First-principles data

* ordered Cd0.5Zn0.5S0.75Se0.25 (Pm, No. 6): HSE06@PBE calculated band-gap energy 1.76 eV
* lanthanum zirconium oxide (Fd-3m, No. 227), +1% axial strain along [111] at fixed cross-section: PW91 calculated band-gap energy 3.93 eV
* ordered InHf0.5Zr0.5Si (P-3m1, No. 164): GGA-PBEsol calculated band-gap energy 0.00 eV
* ordered Hf0.25Ti0.75O2 (P2, No. 3), uniaxial strain ε = -2% along [001]: GGA-PBEsol calculated band-gap energy 2.86 eV
* orthorhombic lanthanum lutetium oxide, uniaxial strain ε = +1.5% along [010]: GGA-PBE calculated band-gap energy 4.50 eV [experiment: unstrained LaLuO3 (perovskite, Pnma): optical gap = 5.6 eV]
* ordered In0.5Ga0.5As (Pmn21, No. 31): PBEsol0 calculated band-gap energy 1.21 eV [experiment: In0.5Ga0.5As (alloy, F-43m): band gap = 0.81 eV]
* ordered Mg0.5Hg0.5I2 (P-4m2, No. 115): vdW-DF2 calculated band-gap energy 1.58 eV
* LuLaRu6Si4 (P6/mmm), -1% biaxial strain in the (0001) plane: GGA-PBEsol calculated band-gap energy 0.00 eV
* H12CrAs4Cl2I (C2/m, No. 12): LAK calculated band-gap energy 1.93 eV
* indium monoiodide, two-dimensional crystal, uniaxial strain of +0.5% in the sheet plane, transverse to the shortest primitive vector: HSE calculated band-gap energy 2.76 eV
* BaLuPI2 (P-6m2, No. 187), pressure: 6 GPa: LDA calculated band-gap energy 0.44 eV
* t-hafnium(IV) oxide, biaxially strained by -1.5% in the (001) plane: SCAN calculated band-gap energy 5.32 eV [experiment: unstrained HfO2 (monoclinic, P21/c): band gap = 5.8 eV]
* mercury(II) telluride (F-43m, No. 216), keeping the CdTe lattice: LDA (VWN) calculated band-gap energy 0.00 eV [experiment: unstrained HgTe (F-43m): band gap = 0 eV (a semimetal, at an unstated temperature)]
* AlTi3HfN3 (P-6m2, No. 187), uniaxial strain ε = -1% along [11-20]: GGA-PBE calculated band-gap energy 0.00 eV
* CdMgSSe (P3m1), +1% uniaxial strain along [1-100]: HSE calculated band-gap energy 2.14 eV
* Re2TiTa (P2/m, No. 10): GGA-PBE calculated band-gap energy 0.00 eV